Within PET-MAD-S 1.6 (machine-learned potential), InGa3Al2N6 (No. 8) is found to have a cell volume per atom of 11.7 A^3/atom. Within PBEsol, ordered Hf0.5Ti0.5Si (No. 65) is found to have an electronic density of states near the Fermi level (within about 0.2 eV) of 0.541 states/eV per atom and an avg. Fermi velocity vF of 3.874 10⁵ m/s. FePt2Cu (No. 47) ([010] axis strained uniaxially by -2%) was studied in PBEsol, where its magnetic moment per atom equals 0.00 μB per atom. Within PBE, PdCrO2 (No. 12) is found to have a shortest bond length from Cr to its first coordination sphere of 1.981 Å and a longest center-to-vertex distance in the Cr coordination polyhedron of 1.981 Å. Pb2ZrTiO6 (I4mm) (+1.5% biaxial strain in the (001) plane) was studied in PBEsol (remark: without LO-TO splitting), where its highest phonon wavenumber at q = 0 (without LO–TO splitting) equals 791 cm⁻¹. CoPbH3 (No. 63) was studied in r2SCAN+rVV10 (remark: without LO-TO splitting), where its highest phonon wavenumber at q = 0 (without LO–TO splitting) equals 2336 cm⁻¹. ordered Ge0.75Si1.25C (No. 6) (under biaxial strain of -1.6% in the (100) plane) was studied in r2SCAN (remark: doubtful), where its strain-induced change in total energy equals 5.079 meV/atom. Within optB88-vdW, ordered W0.5Mo0.5 (No. 40) (under biaxial strain of -0.8% in the (010) plane) is found to have an electronic density of states near the Fermi level (within about 0.2 eV) of 0.434 states/eV per atom. Within PBEsol, ZrWHfC3 (P3m1) (on the lattice of ZrWTaC3) is found to have a mean NN distance of 2.218 Å and a ⟨d⟩ from the Hf site to its 6 NNs of 2.256 Å. CaTaFe4 (No. 216) (under biaxial strain of +1% in the (001) plane) was studied in PBEsol, where its magnetic moment per atom equals 0.97 μB per atom. BaSb2O6 (No. 162) (under biaxial strain of -1.2% in the (11-20) plane) was studied in PBEsol, where its cell volume per atom equals 15.5 A^3/atom. Measurements on unstrained BaSb2O6 (P-31m) find a volume of 15.59 Å³/atom (294 K, diffraction). SnO (No. 225) was studied in rVV10, where its B0 equals 95 GPa. When SnO (P4/nmm) is measured, the bulk modulus is 35 GPa. ReGa3 (No. 136) was studied in r2SCAN, where its cell volume per atom equals 18.4 A^3/atom. GaAlO3 (No. 31) (under biaxial strain of +1% in the (001) plane) was studied in PBEsol, where its strain-induced change in total energy equals 0.652 meV/atom and its average of the two in-plane principal stresses (tension taken as positive) equals 1.353 GPa. Within PBE, Nb3Co4Si7 (No. 63) is found to have a cell volume per atom of 13.7 A^3/atom. Zn2SiO4 (No. 139) was studied in PBE, where its enthalpy of formation equals -1.55 eV/atom. In experiments on Zn2SiO4 (R-3), the formation enthalpy is -1636.7 kJ/mol (298 K). Within PBE+U, MgNi2Mn2O8 (Cmce) is found to have a magnetic moment per atom of 0.00 μB per atom. Within PBE, HfZr2MoO8 (No. 25) (remark: doubtful: it includes the strain energy of another functional's geometry) is found to have an enthalpy of formation of -3.11 eV/atom. LaH2F (No. 191) was studied in WC (remark: without LO-TO splitting), where its highest phonon wavenumber at q = 0 (without LO–TO splitting) equals 1148 cm⁻¹. Within PBE+D3(BJ), ZrSnSSe3 (No. 156) (cell parameters taken from TiSnSSe3) is found to have a mean NN distance of 2.631 Å and a ⟨d⟩ from the Zr site to its 6 NNs of 2.611 Å. Within PBEsol, Pt3Fe (No. 65) (under biaxial strain of +3% in the (001) plane) is found to have a length of lattice vector a of 5.595 Å, a lattice parameter b of 7.937 Å, a lattice constant c of 2.686 Å, a calculated density of 17.85 g cm⁻³, a mean NN distance of 2.686 Å and a shortest bond length from Fe to its first coordination sphere of 2.686 Å. Experimentally, unstrained Pt3Fe (isoferroplatinum, Pm-3m) has a density of 18.42 g/cm³ (calculated from X-ray cell). Within LDA, Al3P2As (No. 44) (remark: doubtful) is found to have an electron effective mass of 0.31 m₀. rhombohedral BiFeO3 (R3c) (+0.5% biaxial strain in the (0001) plane) was studied in PBE, where its highest spin magnetic moment among all atomic sites equals 3.706 Bohr magnetons, its strain-induced change in total energy equals 0.429 meV/atom and its average of the two in-plane principal stresses (tension taken as positive) equals 1.350 GPa. As measured, unstrained BiFeO3 (R3c) has an ordered moment of 3.8 μB (for Fe, approximate). ordered InGa0.5Al0.5O3 (No. 146) ([0001] axis strained uniaxially by +2%) was studied in PBE, where its electron effective mass equals 0.21 m₀.